Computed values

In experiments on LaCu2In (Fm-3m), a = 6.856 Å (diffraction). When Heusler LaCu2In is calculated with DFT (PBEsol), the lattice parameter a is 6.775 angstrom.
When TaNb2MoAs8 (Cm) is calculated with DFT (PBEsol), the lattice parameter a is 13.58 angstrom, the unit-cell parameter b is 3.351 angstrom, the lattice parameter c is 9.272 angstrom and the lattice angle β of the conventional cell is 97.14 °.
We ran rev-vdW-DF2 on Ge2SbGaTe5 (P3m1) and found that its lattice parameter a is 4.195 angstrom and its lattice parameter c is 16.77 angstrom.
When Zr-site Nb (Nb_{Zr}) in HfZrN (Pmn2_1) (1 in every 8 substituted) is calculated with r2SCAN meta-GGA, the lattice parameter a is 3.250 angstrom, the unit-cell parameter b is 5.481 angstrom, the lattice parameter c is 5.236 angstrom, the ⟨d⟩ from the doped site to its 3 NNs is 2.226 angstrom and the ΔV_atom/V_atom is -1.177 %.
When Sr-site Ba (Ba_{Sr}) in MgCu2-type SrAl2 (with 6.25% barium) is calculated with DFT (PBEsol), the lattice parameter a is 8.215 angstrom, the ⟨d⟩ from the doped site to its 16 NNs is 3.463 angstrom and the ΔV_atom/V_atom is 0.443 %.
We ran DFT (PBE) on SrPbTi2O6 (Pmm2) and found that its lattice parameter a is 3.815 angstrom, its unit-cell parameter b is 7.671 angstrom and its lattice parameter c is 4.748 angstrom.
We ran DFT (PBEsol) on W2MoSi6 (Fmmm) and found that its lattice parameter a is 4.530 angstrom, its unit-cell parameter b is 7.827 angstrom and its lattice parameter c is 13.59 angstrom.
Experimentally, SnSe2 (P-3m1) has a = 3.811 Å (CdI2 type (C6)). When 1T-SnSe2 (P-3m1) is calculated with r2SCAN+D3(BJ), the lattice parameter a is 3.826 angstrom and the lattice parameter c is 6.223 angstrom.
When Hf3ZrO8 (I-42m) is calculated with DFT (PBE), the lattice parameter a is 5.087 angstrom and the lattice parameter c is 10.48 angstrom.
When ScYAlN3 (P3m1) is calculated with DFT-LDA, the lattice parameter a is 3.157 angstrom and the lattice parameter c is 7.651 angstrom.
In experiments on PdSe2 (distorted pyrite-type orthorhombic, Pbca), the density is 6.77 g/cm³. We ran DFT-LDA on pyrite-type palladium diselenide and found that its lattice parameter a is 6.100 angstrom, its ρ is 7.738 g/cm3, its average nearest-neighbor distance ⟨dNN⟩ is 2.495 angstrom and its shortest interatomic distance is 2.470 angstrom.
We ran DFT (PBEsol) on Cl-site S (S_{Cl}) in Ba2PCl (R-3m) (1 in every 7 substituted) and found that its lattice parameter a is 4.566 angstrom, its lattice parameter c is 22.39 angstrom, its ⟨d⟩ from the doped site to its 6 NNs is 3.219 angstrom and its ΔV_atom/V_atom is -0.692 %.
When TiMoS4 (Cm) is calculated with PBE+D3(BJ), the lattice parameter a is 11.68 angstrom, the unit-cell parameter b is 3.203 angstrom, the lattice parameter c is 5.634 angstrom, the ρ is 4.350 g/cm3, the average nearest-neighbor distance ⟨dNN⟩ is 2.397 angstrom and the lattice angle β of the conventional cell is 99.81 °.
When S-site Sb (Sb_{S}) in a sheet of gallium monosulfide (1 in every 18 substituted) is calculated with DFT (PBE), the lattice parameter a is 3.692 angstrom, the vertical distance between the top and bottom atoms is 5.035 angstrom, the ⟨d⟩ from the doped site to its 3 NNs is 2.587 angstrom and the per-atom area change ΔA/A0 is 2.577 %.
When N-site B (B_{N}) (site 1 of 3) in Hf4N3 (R3m) (with 8.33% boron) is calculated with DFT (PBEsol), the lattice parameter a is 3.182 angstrom, the lattice parameter c is 31.48 angstrom, the ⟨d⟩ from the doped site to its 6 NNs is 2.279 angstrom and the ΔV_atom/V_atom is 1.299 %.
When Ni-site Co (Co_{Ni}) in MoNiP (P-62m) (1 in every 9 substituted) is calculated with DFT (PBEsol), the lattice parameter a is 5.775 angstrom, the lattice parameter c is 3.725 angstrom, the ⟨d⟩ from the doped site to its 12 NNs is 2.553 angstrom and the ΔV_atom/V_atom is -0.142 %.
When Ti3WC2 (Ima2) is calculated with r2SCAN meta-GGA, the lattice parameter a is 6.060 angstrom, the unit-cell parameter b is 8.375 angstrom and the lattice parameter c is 6.042 angstrom.
Measurements on ZnCr2S4 (Fd-3m) find a = 9.974 Å (kalininite) and a density of 4.04 g/cm³ (kalininite). We ran DFT (PBE) on thiospinel zinc thiochromite and found that its lattice parameter a is 10.03 angstrom, its ρ is 3.913 g/cm3, its average nearest-neighbor distance ⟨dNN⟩ is 2.370 angstrom and its mean Cr–neighbor distance (6 nearest neighbors) is 2.408 angstrom.
We ran r2SCAN meta-GGA on C-site N (N_{C}) in CSi7 (P-4m2) (1 in every 4 substituted) and found that its lattice parameter a is 3.664 angstrom, its lattice parameter c is 10.32 angstrom, its ⟨d⟩ from the doped site to its 4 NNs is 2.080 angstrom and its ΔV_atom/V_atom is -0.196 %.
We ran r2SCAN meta-GGA on V substituting for Ti (site 3 of 3) in Ti4Nb3Al9 (P4/mmm) (1 in 8) and found that its lattice parameter a is 5.604 angstrom, its lattice parameter c is 8.177 angstrom, its ⟨d⟩ from the doped site to its 12 NNs is 2.799 angstrom and its ΔV_atom/V_atom is -0.778 %.
We ran DFT (PBEsol) on Al-site Hg (Hg_{Al}) (site 1 of 6) in Pt3NiAl6 (P3m1) (with 4.17% mercury) and found that its lattice parameter a is 4.178 angstrom, its lattice parameter c is 10.24 angstrom, its ⟨d⟩ from the doped site to its 6 NNs is 2.663 angstrom and its ΔV_atom/V_atom is 1.106 %.
When Bi-site Zn (Zn_{Bi}) in SnBiSbTe4 (R3m) (1 in every 4 substituted) is calculated with rev-vdW-DF2, the lattice parameter a is 4.361 angstrom, the lattice parameter c is 41.77 angstrom, the ⟨d⟩ from the doped site to its 6 NNs is 3.238 angstrom and the ΔV_atom/V_atom is -1.756 %.
We ran DFT (PBEsol) on barium titanium oxide (Pm) (-1% biaxial strain in the (001) plane) and found that its lattice parameter a is 3.928 angstrom, its unit-cell parameter b is 3.928 angstrom and its lattice parameter c is 4.129 angstrom.
When In2SeS (P-3m1) is calculated with PBE+D3(BJ), the lattice parameter a is 3.956 angstrom, the lattice parameter c is 16.46 angstrom, the ρ is 5.072 g/cm3, the average nearest-neighbor distance ⟨dNN⟩ is 2.598 angstrom and the mean interlayer d-spacing is 8.229 angstrom.
When Nb-site Hf (Hf_{Nb}) (site 2 of 2) in Nb2AsP (Pc) (1 in every 16 substituted) is calculated with r2SCAN meta-GGA, the lattice parameter a is 4.814 angstrom, the unit-cell parameter b is 4.817 angstrom, the lattice parameter c is 6.295 angstrom, the ⟨d⟩ from the doped site to its 6 NNs is 2.627 angstrom and the ΔV_atom/V_atom is 0.729 %.
We ran DFT (PBE) on B substituting for C in Nb2GaC MAX phase (P63/mmc) (1 in 8) and found that its lattice parameter a is 3.152 angstrom, its lattice parameter c is 13.63 angstrom, its ⟨d⟩ from the doped site to its 6 NNs is 2.218 angstrom and its ΔV_atom/V_atom is 0.499 %.
When V substituting for Ti (site 1 of 4) in Ti6CN5 (P2/m) (16.7% V) is calculated with r2SCAN meta-GGA, the lattice parameter a is 5.196 angstrom, the unit-cell parameter b is 2.989 angstrom, the lattice parameter c is 7.315 angstrom, the ⟨d⟩ from the doped site to its 6 NNs is 2.111 angstrom and the ΔV_atom/V_atom is -1.677 %.
When GaAl7 (R-3m) is calculated with DFT-LDA, the lattice parameter a is 2.749 angstrom, the lattice parameter c is 59.23 angstrom, the ρ is 3.324 g/cm3, the average nearest-neighbor distance ⟨dNN⟩ is 2.749 angstrom and the mean Ga–neighbor distance (12 nearest neighbors) is 2.869 angstrom.
When chalcopyrite GaAlN2 is calculated with DFT (PBE), the lattice parameter a is 4.473 angstrom and the lattice parameter c is 8.952 angstrom.
When BiSbSTe2 (R3m) is calculated with PBE+D3(BJ), the lattice parameter a is 4.212 angstrom, the lattice parameter c is 28.84 angstrom, the ρ is 6.949 g/cm3, the average nearest-neighbor distance ⟨dNN⟩ is 2.944 angstrom and the mean interlayer d-spacing is 9.614 angstrom.
When Sc-site Ge (Ge_{Sc}) in Li5ScN2Te (P4/mmm) (1 in every 4 substituted) is calculated with DFT-LDA, the lattice parameter a is 4.127 angstrom, the lattice parameter c is 7.822 angstrom, the ⟨d⟩ from the doped site to its 2 NNs is 1.871 angstrom and the ΔV_atom/V_atom is 0.459 %.
When MgZn3S4 (P3m1) (under +1% of biaxial strain in the (0001) plane) is calculated with DFT (PBEsol), the lattice parameter a is 3.870 angstrom and the lattice parameter c is 12.52 angstrom.